PBE+D3(BJ) predicts that tetragonal copper(I) gallium oxide in I4mm, no. 107 (at 12 GPa) (remark: doubtful: the average over energy may be far from the value at the Fermi level itself, and can even change the other way) has a density of states within about 0.2 eV of the Fermi energy of 0.256 states/eV per atom.

r2SCAN gives rhombohedral Ta2Si3C3Sn2 in R3m, no. 160 a density of states within about 0.2 eV of the Fermi energy of 0.502 states/eV per atom.

PBEsol predicts that rhombohedral zinc metagermanate in R3m, no. 160 has a density of states within about 0.2 eV of the Fermi energy of 0.136 states/eV per atom.

PBE predicts that tetragonal Sr2CuTlO5 in P4/mmm, no. 123 (at the lattice parameters of Ba2CuTlO5) (remark: doubtful) has a density of states within about 0.2 eV of the Fermi energy of 0.501 states/eV per atom.

LDA predicts that MnPtPdNi in Pmmm has a density of states within about 0.2 eV of the Fermi energy of 1.084 states/eV per atom, an average Fermi velocity of 2.728 10⁵ m/s, a spin polarization near the Fermi level of 6.75 % and a highest spin magnetic moment among all atomic sites of 3.440 μB.

PBE predicts that MnCo2Pd in Pmm2 (on the lattice of MnCo2Ni) has a density of states within about 0.2 eV of the Fermi energy of 1.402 states/eV per atom, an average Fermi velocity of 1.901 10⁵ m/s, a spin polarization near the Fermi level of 26.27 % and a highest spin magnetic moment among all atomic sites of 2.075 μB.

PBE gives tetragonal Mn6RuPtN2 in P4/mmm, no. 123 (biaxial ε∥ = -1.5%, (001) plane) (remark: doubtful) a density of states within about 0.2 eV of the Fermi energy of 0.862 states/eV per atom, a spin polarization near the Fermi level of 28.56 % and a highest spin magnetic moment among all atomic sites of 3.022 μB.

PBE+D3(BJ) predicts that hexagonal SbVSe4 in P-6m2, no. 187 (biaxial ε∥ = -2%, (0001) plane) has a density of states within about 0.2 eV of the Fermi energy of 0.429 states/eV per atom, a spin polarization near the Fermi level of -26.91 %, a highest spin magnetic moment among all atomic sites of 0.927 μB, a ΔE vs. the undeformed cell of 7.553 meV atom⁻¹ and a mean biaxial stress (tension positive) of -2.411 GPa.

PBEsol predicts that alpha-elemental chromium has a density of states within about 0.2 eV of the Fermi energy of 0.687 states/eV per atom, an average Fermi velocity of 5.354 10⁵ m/s, a Hill-averaged shear modulus GH of 134.2 GPa, a VRH-averaged elastic modulus E of 347.6 GPa, a C11 of 533.7 GPa and a C12 of 156.4 GPa. In experiments on it, the shear modulus is 115 GPa (handbook value), the Young's modulus is 289 GPa (293 K), the C11 is 350 GPa (bcc) and the C12 is 67.8 GPa (single crystal, 300 K).

LAK predicts that SnGeAs2 in I-42d has a density of states within about 0.2 eV of the Fermi energy of 0.217 states/eV per atom.

r2SCAN predicts that InNbO2 in R-3m has a density of states within about 0.2 eV of the Fermi energy of 0.481 states/eV per atom and an average Fermi velocity of 5.181 10⁵ m/s.

PBE predicts that orthorhombic In2Al2AsSb3 in Imm2, no. 44 (at 2 GPa) has a density of states within about 0.2 eV of the Fermi energy of 0.490 states/eV per atom.

PBE+SOC gives hexagonal AuPd4In3 in P-6m2, no. 187 (remark: doubtful) a density of states within about 0.2 eV of the Fermi energy of 0.616 states/eV per atom.

r2SCAN gives tetragonal CdPb3SeTe3 in P4/mmm, no. 123 (remark: doubtful) a density of states within about 0.2 eV of the Fermi energy of 0.061 states/eV per atom.

PBEsol predicts that Zn4P2S in P4/mmm (remark: doubtful) has a density of states within about 0.2 eV of the Fermi energy of 0.299 states/eV per atom.

PBEsol gives trigonal RuCoNiSi6 in P3m1, no. 156 (biaxial ε∥ = +0.5%, (10-10) plane) a density of states within about 0.2 eV of the Fermi energy of 0.371 states/eV per atom, a ΔE vs. the undeformed cell of 0.411 meV atom⁻¹ and a mean biaxial stress (tension positive) of 1.029 GPa.

rev-vdW-DF2 predicts that hexagonal TaWTe4 in P-6m2, no. 187 has a density of states within about 0.2 eV of the Fermi energy of 0.518 states/eV per atom.

SCAN gives perovskite strontium cobaltate (biaxial ε∥ = -1.6%, (001) plane) a density of states within about 0.2 eV of the Fermi energy of 0.624 states/eV per atom, a spin polarization near the Fermi level of -69.91 % and a highest spin magnetic moment among all atomic sites of 2.159 μB. Experiment gives SrCoO3 (cubic perovskite, Pm-3m) an ordered moment of 2.5 μB (single crystal, for Co, high-pressure synthesis).

r2SCAN predicts that monoclinic Sn5Ge3 in Cm, no. 8 (uniaxial strain ε = +2% along [010]) has a density of states within about 0.2 eV of the Fermi energy of 0.054 states/eV per atom, a ΔE vs. the undeformed cell of 2.835 meV atom⁻¹ and a uniaxial stress (tension positive) of 1.552 GPa.

PBEsol gives monoclinic Mo3Ru3P2 in Pm, no. 6 (at 6 GPa) a density of states within about 0.2 eV of the Fermi energy of 0.743 states/eV per atom.

PBE gives hexagonal Zr2TiC in P63/mmc, no. 194 (biaxial ε∥ = +1.6%, (0001) plane) a density of states within about 0.2 eV of the Fermi energy of 0.628 states/eV per atom.

LDA (VWN) predicts that tetragonal Nb2W2Mo in I4/mmm, no. 139 (biaxial ε∥ = +1.5%, (001) plane) has a density of states within about 0.2 eV of the Fermi energy of 0.548 states/eV per atom.

PBEsol predicts that tetragonal PbVO3 in P4mm, no. 99 (biaxial ε∥ = -0.8%, (110) plane) has a density of states within about 0.2 eV of the Fermi energy of 0.445 states/eV per atom, a spin polarization near the Fermi level of 99.91 %, a highest spin magnetic moment among all atomic sites of 0.960 μB, a ΔE vs. the undeformed cell of 1.305 meV atom⁻¹ and a mean biaxial stress (tension positive) of -1.299 GPa.

revPBE predicts that half-Heusler MnCoTe has a density of states within about 0.2 eV of the Fermi energy of 0.405 states/eV per atom, an average Fermi velocity of 4.765 10⁵ m/s, a spin polarization near the Fermi level of 100 % and a highest spin magnetic moment among all atomic sites of 3.343 μB.